First-principles data

We ran DFT-PBE on SnPb₃SeTe₃ [No. 123] and found that its shear modulus (Hill average) is 24.85 GPa, its Young's modulus (Hill average) is 62.01 GPa, its elastic constant C11 is 73.30 GPa, its elastic constant C12 is 43.75 GPa, its elastic constant C13 is 7.04 GPa and its elastic constant C33 is 106.4 GPa.
When zinc-blende BP [F-43m] is calculated with r2SCAN+D3(BJ), the shear modulus (Hill average) is 178.6 GPa, the Young's modulus (Hill average) is 399.1 GPa, the elastic constant C11 is 369.2 GPa, the elastic constant C12 is 75.98 GPa and the elastic constant C44 is 203.8 GPa. Experimentally, it has a shear modulus of 136 GPa, a Young's modulus of 324 GPa, a C11 of 315 GPa (zincblende), a C12 of 83 GPa (single crystal, picosecond interferometry at room temperature) and a C44 of 190 GPa (single crystal, picosecond interferometry at room temperature).
We ran MACE-MPA-0 (machine-learned potential) on GaInN₂ [No. 123] and found that its shear modulus (Hill average) is 105.5 GPa, its Young's modulus (Hill average) is 265.7 GPa, its elastic constant C11 is 335.0 GPa, its elastic constant C12 is 73.77 GPa, its elastic constant C13 is 133.8 GPa and its elastic constant C33 is 301.1 GPa.
When GaIn₂B₂P₅ [No. 160] is calculated with PET-OMat-S (machine-learned potential), the shear modulus (Hill average) is 39.95 GPa, the Young's modulus (Hill average) is 102.7 GPa, the elastic constant C11 is 116.9 GPa, the elastic constant C12 is 42.93 GPa, the elastic constant C13 is 55.57 GPa and the elastic constant C33 is 200.6 GPa.